First-principles data

LDA+SOC gives ZrMo2N in P4/nmm a D(E) averaged from about 0.2 eV below to about 0.2 eV above E_F of 0.543 states/eV per atom.
WC predicts that α-Ti in P6_3/mmc, #194 has a V/N of 16.7 A^3/atom. In the lab, it shows a volume of 17.66 Å³/atom (diffraction).
PBEsol gives Ca2AuCuP2 in P-6m2, #187 a V/N of 19.2 A^3/atom.
MACE-MPA-0 (machine-learned potential) predicts that Ba6ZrSe5O3 in Fmm2, #42 (remark: without LO-TO splitting) has a highest-frequency Γ mode without LO–TO splitting of 616 cm⁻¹.
PBEsol gives Ta3Rh5 in Amm2, #38 a V/N of 14.9 A^3/atom.
Stillinger-Weber (force field) gives Cd2Zn2S3Se in Cmm2, #35 a V/N of 23.0 A^3/atom.
optPBE-vdW gives ScNi2Si2 in I4/mmm, #139 a wavenumber of the lowest-lying optical phonon at the Brillouin zone centre (negative if imaginary) of 157.9 cm⁻¹.
PBEsol gives MgCdSSe in Pmm2, #25 an enthalpy of formation of -0.95 eV atom⁻¹.
r2SCAN gives FePtNi in I4mm, #107 (biaxial ε_∥ = +2.4%, (110) plane) a V/N of 13.0 A^3/atom.
SOGGA predicts that Ba4SrO5 in I4/m, #87 (remark: doubtful: it includes the strain energy of another functional's geometry) has an enthalpy of formation of -2.59 eV atom⁻¹.
PET-MAD-S 1.6+D3(BJ) (machine-learned potential) predicts that Al4PAs3 in P-4m2, #115 (biaxial ε_∥ = +3%, (001) plane) has a strain energy of 12.90 meV atom⁻¹ and an average in-plane stress (tensile positive) of 3.077 GPa.
r2SCAN predicts that ZrCu2Sn2 in I4/mmm, #139 has a V/N of 18.9 A^3/atom.
rSCAN predicts that TiNiAl2 in P4/mmm, #123 has a calculated electronic band gap of 0.00 eV.
PBEsol predicts that CsRbCa2As2 in P4mm, #99 has a wavenumber of the lowest-lying optical phonon at the Brillouin zone centre (negative if imaginary) of 45.28 cm⁻¹, an average high-frequency dielectric constant of 6.140 and a static refractive index n(0) averaged over directions of 2.478.
WC gives YTaN2O in Pmc2_1, #26 a calculated minimum direct band gap of 1.895 eV. As measured, YTaN2O (alloy, Pnma) has a band gap of 2.1 eV (diffuse reflectance).
rVV10 gives orthorhombic CuGeO3 (uniaxial strain ε = -0.5% along [010]) (remark: not the ground state) a V/N of 12.3 A^3/atom. In the lab, unstrained CuGeO3 (Pmma) shows a volume of 11.98 Å³/atom (diffraction).